DFT results

formula & symmetry & system & theory & remark & result & measured \\
\hline
GaAl3N4 & P3m1 & - & PBE0 & - & calculated E$_{gap}$ 5.60 eV & Al0.75Ga0.25N (alloy, wurtzite, P63mc): band gap 5.25 eV (film, 300 K, deep-UV photoluminescence) \\
rhombohedral CGe$_{4}$Si$_{3}$Sn$_{2}$ & R3m, rhombohedral & - & DFT-PBEsol & - & E$_{f}$ 0.39 eV per atom & - \\
tetragonal As$_{2}$Ga$_{3}$Sb & I$\bar{4}$m2, tetragonal & - & DFT-PBE & - & atomic volume 25.8 Å3/atom & - \\
monoclinic AlAsBiIn & Pm, monoclinic & - & SevenNet-0 (machine-learned potential) & - & K$_{0}$ 42 GPa & - \\
cubic F$_{2}$Sr & Fm$\bar{3}$m, cubic & -0.5% biaxial strain in the (110) plane & DFT (r2SCAN) & - & atomic volume 16.1 Å3/atom & unstrained F2Sr (Fm-3m): volume 15.54 Å³/atom (diffraction) \\
InGa2Al3P6 & Pm & - & PBE0@PBE & - & calculated E$_{gap}$ 2.86 eV & - \\
tetragonal AgCd$_{3}$CoPt$_{3}$ & P4mm, tetragonal & - & PET-OMat-S (machine-learned potential) & - & E$_{f}$ 0.00 eV per atom & - \\
trigonal Cd$_{2}$STe & P3m1, trigonal & +1.5% biaxial strain in the (0001) plane, other dimensions held & hybrid DFT (HSE06) & - & calculated E$_{gap}$ 0.69 eV & - \\
monoclinic GeO$_{4}$Sn$_{3}$ & P2$_{1}$, monoclinic & -2% biaxial strain in the (010) plane & HSE06@PBE & - & calculated minimum direct band gap 2.149 eV & - \\
orthorhombic CNTaW & Pmn2$_{1}$, orthorhombic & - & DFT (r2SCAN) & doubtful: it includes the strain energy of another functional's geometry & E$_{f}$ -0.70 eV per atom & - \\
Pb2HfNbO6 & I4mm & - & DFT-PBEsol & - & mass density 9.551 g/cc; ⟨d$_{NN}$⟩ 2.142 angstrom; unit cell dimension a 5.775 angstrom; lattice constant c 8.151 angstrom; average distance from the Nb site to its 6 nearest neighbors 2.012 angstrom & - \\
orthorhombic GaLi$_{2}$ & Cmcm, orthorhombic & +0.5% biaxial strain in the (010) plane & SCAN & - & near-Fermi-level density of states (DOS, window half-width ≈ 0.2 eV) 0.226 states/eV per atom & - \\
trigonal C$_{4}$Mo$_{3}$Si$_{2}$Ta$_{3}$ & P3m1, trigonal & - & PET-OMat-S (machine-learned potential) & - & Voigt–Reuss–Hill shear modulus 129.5 GPa; Young's modulus E in the Hill approximation 330.8 GPa; C$_{11}$ 398.9 GPa; C$_{12}$ 153.6 GPa; C$_{13}$ 192.3 GPa; C$_{33}$ 350.0 GPa & - \\
orthorhombic HfO$_{5}$W & Pmn2$_{1}$, orthorhombic & at 10 GPa & PBE0@PBE & - & calculated E$_{gap}$ 2.99 eV & - \\
Ta2O5 & Cmmm & -3.6% biaxial strain in the (001) plane & DFT (LDA) & - & atomic volume 12.5 Å3/atom & unstrained Ta2O5 (Pmmm): volume 12.73 Å³/atom (diffraction) \\
matlockite ClFPb & - & - & GW (G0W0@PBE) & - & calculated E$_{gap}$ 4.82 eV & optical gap 4.59 eV (single crystal, transmission edge) \\